{"formula": "orthorhombic GeZr3O8", "sg": "C222", "experimental value": "GeZr3O8 (I-42m): volume 10.91 Å³/atom (diffraction)", "xc": "MACE-MPA-0+D3(BJ) (machine-learned potential)", "cell volume per atom [Å3/atom]": 14}
{"formula": "trigonal AuSbPCl", "sg": "P3m1", "xc": "PBE+D3(BJ)", "density [g/cm³]": 6.683, "mean nearest-neighbor separation [Å]": 2.461, "a-axis lattice constant [Å]": 3.579, "c [Å]": 17.25, "mean P-site bond distance (CN = 4) [Å]": 2.456}
{"formula": "tetragonal ZrZn4Sb2As2", "sg": "P4/mmm", "xc": "MACE-MPA-0 (machine-learned potential)", "elastic tensor component C44 [GPa]": 16.86}
{"formula": "hexagonal FeGe", "sg": "P6/mmm", "case": "+2.4% shear strain between [0001] and [1-100]", "experimental value": "unstrained FeGe (hexagonal, P6/mmm): ordered moment 1.7 μB (for Fe, neutron diffraction)", "xc": "DFT (PBE)", "average DOS within approximately ±0.2 eV of the Fermi level [states/eV per atom]": 0.705, "spin polarisation in the vicinity of the Fermi level [%]": -41.94, "maximum atom-resolved spin moment [μB]": 1.536}
{"formula": "orthorhombic CrLiNaO4", "sg": "Cmcm", "case": "[001]–[100] shear strain: +6.75%", "xc": "HSE06 hybrid DFT", "calculated energy gap [eV]": 4.0}
{"formula": "tetragonal Sn2Pb2O5Te", "sg": "I422", "case": "under an applied pressure of 2 GPa", "xc": "HSE06 hybrid DFT", "calculated energy gap [eV]": 0.0}
{"formula": "orthorhombic HgZn2Te3", "sg": "Imm2", "xc": "r²SCAN+rVV10", "calculated energy gap [eV]": 0.7}
{"formula": "orthorhombic Zr2ScKO6", "sg": "Pmm2", "xc": "MACE-MPA-0 (machine-learned potential)", "remark": "without LO-TO splitting", "highest-frequency Γ mode without LO–TO splitting [cm-1]": 748}